We ran a relaxation time of 10 fs in r²SCAN with spin-orbit coupling on BaCaSn [Pnma] (temperature: 300, doping: 20) and found that its power factor S²σ at optimal electron doping at room temperature for a relaxation time of 10 fs is 3.0 μW/(cm K²) and its maximum p-type power factor at room temperature (τ = 10 fs) is 8.4 μW/(cm K²).
We ran DFT (r2SCAN) on AcO6Ra2Ta [I4/m] and found that its net spin moment is 0.0 μ_B/atom.
We ran hybrid DFT (HSE06) on AgInAt2 [I4/mcm] and found that its volume is 36 Å^3/atom.
We ran r²SCAN+U on YBO3 [Cmcm] and found that its calculated smallest direct gap is 4.91 eV.
When CsMn2P2 [I4/mmm] is calculated with DFT (r2SCAN), the maximum on-site magnetic moment is 3.50 μ_B, the μ0M is 0.00 T, the absolute value of the spin polarization at EF is 0.0 % and the energy gain of the FM state over the most stable alternative spin configuration is -258 meV per magnetic atom. Measurements on CsMn2P2 (I4/mmm) find an ordered moment of 2.94 μB (for Mn, 3.5 K, neutron powder diffraction).
When AgPb3O6 [C2/m] is calculated with DFT (r2SCAN), the volume is 19 Å^3/atom.
We ran hybrid DFT (HSE06) on GeO2 [Cmcm] and found that its volume is 10 Å^3/atom. When GeO2 (P42/mnm) is measured, the volume is 9.26 Å³/atom (diffraction).
When HgMg2Po4Zn [I-42m] is calculated with hybrid DFT (HSE06), the calculated band gap is 0.6 eV.
We ran r²SCAN+D4 on AsF6NS2 [C2/m] and found that its ρ is 2.86 g/cm³ and its energy relative to competing phases is 65 meV atom⁻¹. In experiments on it, the density is 2.66 g/cm³ (monoclinic, single crystal, 293 K, X-ray density, X-ray diffraction).
We ran DFT (PBE) on Br3Cl2Rb2Sc [Fmm2] and found that its formation energy from the elements is -1.9 eV/atom.
When Al2Cd2Te5 [C2] is calculated with hybrid DFT (HSE06), the calculated band gap is 2.3 eV.
When Al4CeCo [Pmma] is calculated with DFT (r2SCAN), the ρ is 4.85 g/cm³, the cohesive energy is 4.33 eV/atom and the density of states at the Fermi level is 0.35 per eV per atom.
We ran DFT (r2SCAN) on NaP2S6V [Fdd2] and found that its calculated band gap is 0.6 eV.
We ran DFT (PBE) on Al3BePt [P3m1] and found that its ρ is 6.24 g/cm³, its energy relative to competing phases is 150 meV atom⁻¹, its cohesive energy is 4.31 eV/atom and its density of states at the Fermi level is 0.26 per eV per atom.
When AgBr6Cs2Gd [Fm-3m] is calculated with DFT (PBEsol), the volume is 35 Å^3/atom.
We ran r²SCAN+rVV10 on TlGeI3 [Pnma] and found that its net spin moment is 0.0 μ_B/atom.